formula	space group	system	measured	theory	remark	result
Ru2Cu3Al5	#123	-	-	DFT (PBEsol)	doubtful: it includes the strain energy of another functional's geometry	ΔHf -0.41 eV atom⁻¹
WTiS2Te2	#187	-	-	rVV10	-	lowest optical phonon frequency at Γ (imaginary shown as negative) 20.46 1/cm
YF3	Pm-3m	-	-	DFT (PBE)	-	G_Hill 29.29 GPa; Young's modulus (Voigt–Reuss–Hill average) 77.52 GPa; C11 192.7 GPa; C12 13.50 GPa; C44 10.60 GPa
HfTaO4	P21/c	-	-	MACE-MPA-0 (machine-learned potential)	-	Debye temperature from elastic wave velocities 373.1 K
PdAuSn8	#21	-	-	MACE-MPA-0 (machine-learned potential)	without LO-TO splitting	highest-frequency Γ mode without LO–TO splitting 138 1/cm
NbWTi2O8	#6	biaxially strained by -1.5% in the (001) plane	-	DFT (LDA)	-	mean atomic volume 10.5 Å^3/atom
cubic NdCoO3	-	-	-	DFT (PBE)	not the ground state	DOS near EF (about ±0.2 eV) 2.174 states/eV per atom; DOS spin polarization near EF 28.60 %; maximum atom-resolved spin moment 2.917 μB
CdSnN2	R3m	on the lattice of ZnSnN2	-	MACE-MPA-0 (machine-learned potential)	-	lowest optical phonon frequency at Γ (imaginary shown as negative) 22.41 1/cm
Hf4AuCuAl6	#12	under biaxial strain of +1% in the (001) plane, other dimensions fixed	-	DFT (PBEsol)	-	DOS near EF (about ±0.4 eV) 0.653 states/eV per atom; ΔE vs. the undeformed cell 3.328 meV/atom; average in-plane stress (σxx + σyy)/2 (tensile > 0) 3.231 GPa
GeHf5N8	#6	-	-	GLLB-SC	doubtful	harmonic mean of the directional hole effective masses 2.238 m_0
La2Pt3Pd3	P-4m2	-1% biaxial strain in the (100) plane	-	DFT (LDA)	-	unit-cell parameter c 8.150 Å; crystallographic density Dx 14.02 g/cm³; mean NN distance 2.888 Å; shortest center-to-vertex distance in the Pt coordination polyhedron 2.887 Å; distance from platinum to the furthest atom in its first coordination sphere 2.931 Å; strain component in the direction normal to (100) 1.220 %
WMoS2Te2	#156	biaxially strained by -1.5% in the (0001) plane	-	PBE+D3(BJ)	-	ΔE vs. the undeformed cell 6.711 meV/atom; average in-plane stress (σxx + σyy)/2 (tensile > 0) -3.454 GPa
Ba2ZrTiO6	#99	biaxially strained by -2.4% in the (001) plane	-	r²SCAN+rVV10	-	calculated lowest direct band-gap energy E_dir 2.651 eV
CsPd2O3	R-3m	-	-	DFT (PBEsol)	-	mean atomic volume 18.4 Å^3/atom
LaIn3	#221	-	-	r²SCAN+D3(BJ)	-	DOS near EF (about ±0.2 eV) 0.501 states/eV per atom
CuBiNF	#156	-	-	DFT (r2SCAN)	-	ΔHf -0.29 eV atom⁻¹
CdZnS2	P-4m2	at 1.5 GPa	-	DFT (PBEsol)	-	volumetric strain -2.045 %
MgTe	F-43m	-	band gap = 3.67 eV (2 K)	PBE+SOC	-	calculated electronic band gap 2.06 eV
3C-SiC	#216	-	band gap = 2.2 eV (β (cubic, diamond-type))	GW (G0W0 from PBEsol)	-	calculated electronic band gap 2.23 eV
B20 RuGe	P213	+2% biaxial strain in the (111) plane	unstrained RuGe (B20 cubic, P213): band gap = 0.15 eV (ceramic, electrical resistivity)	GW (G0W0 from PBE)	doubtful: the step to a band edge, which was taken from another method's bands, may not hold here	calculated electronic band gap 0.20 eV
InGaTe3	-	freestanding sheet	-	DFT (LDA)	-	average two-dimensional elastic modulus E2D 54.25 N/m
ZrTiN2O	#9	under biaxial strain of -3% in the (001) plane, other dimensions fixed	-	DFT (LDA)	-	conduction-band effective mass 1.01 m_0
B20 CoSi	-	at 8 GPa	-	DFT (r2SCAN)	-	mean atomic volume 10.2 Å^3/atom
PbVO3	P4mm	+0.75% biaxial strain in the (001) plane	unstrained PbVO3 (P4mm): volume = 13.45 Å³/atom (90 K, diffraction)	CHGNet 0.3.0 (machine-learned potential)	doubtful: it relaxed to a cell whose proportions differ from the given one's by over 8%	mean atomic volume 14.8 Å^3/atom